We ran LDA on orthorhombic Zn₄STe₃ (Amm2) and found that its volume is 24.7 A^3/atom.
We ran PET-OMat-S (machine-learned potential) on monoclinic BaMgN₄ (barium magnesium nitride) (C2) and found that its volume is 15.8 A^3/atom.
We ran PBEsol on LaGaSe2 (Pmc21) and found that its volume is 23.9 A^3/atom.
When Ti3RuZn4 (P4/mmm) is calculated with HSEsol, the volume is 14.7 A^3/atom.
We ran HSEsol on tetragonal KAg₂PTe₄ (I4̄2m) and found that its volume is 31.4 A^3/atom.
When rhombohedral Be₃ZnS₃Se (R3m) is calculated with PET-MAD-S 1.6+D3(BJ) (machine-learned potential), the volume is 16.1 A^3/atom.
We ran HSE06 on orthorhombic ScGa₂AlN₄ (scandium gallium aluminum nitride) (Cmmm) and found that its volume is 9.6 A^3/atom.
Measurements on Sn (I4/mmm) find a volume of 29.51 Å³/atom (diffraction). When bct Sn (I4/mmm) is calculated with r2SCAN, the volume is 27.1 A^3/atom.
We ran PET-OMAD-S (machine-learned potential) on cubic intermetallic Y₂PtCu (Fm3̄m) and found that its volume is 20.2 A^3/atom.
We ran HSE06 on NbPdS2 (P-6m2) and found that its volume is 17.7 A^3/atom.
We ran r2SCAN+SOC on orthorhombic HfV₃CN₂ (Imm2) and found that its volume is 10.7 A^3/atom.
In the lab, YVO4 (I41/amd) shows a volume of 13.28 Å³/atom (diffraction). When scheelite-type YVO4 (I41/a) is calculated with LDA, the volume is 11.2 A^3/atom.
We ran HSE12s on orthorhombic intermetallic Sc₂Ni₈AlIn (Immm) and found that its volume is 13.6 A^3/atom.
When trigonal CsKNaAs (cesium potassium sodium arsenide) (P3̄m1) is calculated with r2SCAN, the volume is 36.7 A^3/atom.
When trigonal CaRe₂O₈ (calcium rhenium oxide) (P3̄m1) is calculated with rVV10, the volume is 16.0 A^3/atom.
Experiment gives NaNbO3 (R-3) a volume of 12.83 Å³/atom (diffraction). When ilmenite-type NaNbO₃ (R3̄) is calculated with SevenNet-0+D3(BJ) (machine-learned potential), the volume is 13.0 A^3/atom.
When rhombohedral GaAlPAs (R3m) (-2% strain applied along the [0001] axis) is calculated with HSE06, the volume is 21.3 A^3/atom.
When monoclinic intermetallic SrCaCoAl (Cm) is calculated with PBEsol, the volume is 28.4 A^3/atom.
We ran GFN1-xTB (tight binding) on rhombohedral Ga₅AlP₂As₄ (R3) and found that its volume is 23.1 A^3/atom.
Experimentally, SnTe (Fm-3m) has a volume of 31.55 Å³/atom (diffraction). We ran HISS+SOC on rock-salt SnTe (Fm3̄m) and found that its volume is 31.8 A^3/atom.
We ran BLYP on tetragonal intermetallic Sr₂CaAl₃ (P4/mmm) and found that its volume is 31.2 A^3/atom.
We ran LDA on orthorhombic InAl₃Sb₄ (indium aluminum antimonide) (Pmm2) and found that its volume is 29.6 A^3/atom.
When CaPbF6 (R-3) is calculated with SevenNet-l3i5 (machine-learned potential), the volume is 13.2 A^3/atom.
When tetragonal intermetallic HfTiNbPd (P4mm) is calculated with r2SCAN, the volume is 17.6 A^3/atom.